First-principles data

NbAuAl₂ (P4/mmm, tetragonal)
functional: rev-vdW-DF2
density of electronic states g(E) within roughly 0.2 eV on either side of the Fermi level: 0.380 states/eV per atom
average band velocity magnitude at E_F: 4.920 10⁵ m/s

SrHfO3 (R3c), on the lattice of CaHfO3
functional: DD-RSH-CAM
computed minimum direct energy gap: 7.406 eV
measured: SrHfO3 (Pnma): band gap = 6.1 eV (film, spectroscopic ellipsometry)

YTiGe (P4/nmm, tetragonal)
functional: GGA-PBEsol
remark: without LO-TO splitting
highest-frequency Γ mode without LO–TO splitting: 272 cm-1

MnRu₂Sn (P4/mmm, tetragonal)
functional: HSE
computed band gap: 0.00 eV